Calculated properties

1. AgSbSe₂ (P3m1): hybrid DFT (HSE06) calculated VBM–CBM gap 0.7 eV; vs experiment: AgSbSe2 (Fm-3m): band gap = 0.58 eV (298 K)
2. cubic ZnRbF₃, +0.5% isotropic strain within the (111) plane: HSE06@PBE calculated VBM–CBM gap 6.0 eV
3. 3R-MoS₂: GFN1-xTB (tight binding) (remark: doubtful: it relaxed to a cell whose proportions differ from the given one's by over 8%) calculated VBM–CBM gap 1.0 eV
4. Ti₂AgScO₆ (I-42m): MS2 calculated VBM–CBM gap 1.8 eV
5. Al₂NiLi (Fm-3m), at a pressure of 8 GPa: DFT-LDA calculated VBM–CBM gap 0.0 eV
6. VTaO₅ (P2/m), at a pressure of 15 GPa: hybrid DFT (HSE06) calculated VBM–CBM gap 1.7 eV
7. NbSe2, sheet, +1.2% biaxial strain in its plane: DFT (r2SCAN) calculated VBM–CBM gap 0.0 eV
8. CoAl2O4 (Fd-3m): DFT (PBEsol) calculated VBM–CBM gap 0.8 eV; vs experiment: CoAl2O4 (Fd-3m): band gap = 3.9 eV (powder, nanostructure, diffuse reflectance)
9. Ta₂O₅ (Cmmm), -2.4% isotropic strain within the (001) plane: HSE06@PBE calculated VBM–CBM gap 4.0 eV; vs experiment: unstrained Ta2O5 (phase not stated): band gap = 3.9 eV
10. PbZrSrBaO₆ (F-43m): PBE0@PBE calculated VBM–CBM gap 4.9 eV
11. CsKI2 (R-3m), at 2 GPa: DFT (r2SCAN) calculated VBM–CBM gap 4.6 eV
12. ordered Hf₀.₅Ti₀.₅I₄ (P2), -1% [010] uniaxial strain: PBE+D3(BJ) calculated VBM–CBM gap 1.0 eV
13. CsCl-type MnHg (Pm-3m), uniaxial ε_[001] = +1%, ε_⊥ = 0: DFT (PBEsol) calculated VBM–CBM gap 0.0 eV; vs experiment: unstrained MnHg (Pm-3m): band gap = 0 eV (metallic, no gap)
14. GeBi₂S₂Te₂ (Cm): WC calculated VBM–CBM gap 0.3 eV
15. ordered SnTe₀.₅Se₀.₅ (Pmc2₁): hybrid DFT (HSE06) calculated VBM–CBM gap 0.8 eV
16. CoRhRuTa (Pmmm), at a pressure of 7.5 GPa: DFT (PBEsol) calculated VBM–CBM gap 0.0 eV
17. Mo₃S₄Te₂, sheet, +0.8% uniaxial strain along the shortest lattice vector: DFT (PBEsol) calculated VBM–CBM gap 1.4 eV
18. ordered AlAs₀.₁₂₅P₀.₃₇₅Sb₀.₅ (R3m): DFT (PBE) calculated VBM–CBM gap 0.4 eV
19. B₂NP (P3m1): hybrid DFT (HSE06) calculated VBM–CBM gap 1.3 eV
20. Ge2Sb2S5 (P-3m1): HSEsol calculated VBM–CBM gap 0.6 eV
21. ordered Sn₀.₃₁₂₅Ge₀.₃₁₂₅Si₀.₃₇₅ (Cm), +1.5% isotropic strain within the (001) plane: DFT (PBE) calculated VBM–CBM gap 0.0 eV
22. ordered Sn₀.₅Ge₀.₅Si₂N₄ (Pm), uniaxial ε_[100] = +2.4%, ε_⊥ = 0: PBE+D3 calculated VBM–CBM gap 2.6 eV
23. antifluorite Rb2Se (Fm-3m): HSE06@PBE calculated VBM–CBM gap 2.6 eV
24. ordered InAl₀.₅Ga₀.₅S₃ (R3): PBE0@PBE calculated VBM–CBM gap 2.2 eV